First-principles data

Q: What does r2SCAN give for Y5Bi3F [P63/mcm] (remark: the magnetic order is undecided)?
A: The magnetic moment is 0.00 μB/atom.

Q: What does HSE06 give for MgSc2S4 [Fd-3m]?
A: The calculated band gap is 2.61 eV.
Measurements on it find a band gap of 3.0 eV (powder, 300 K, optical).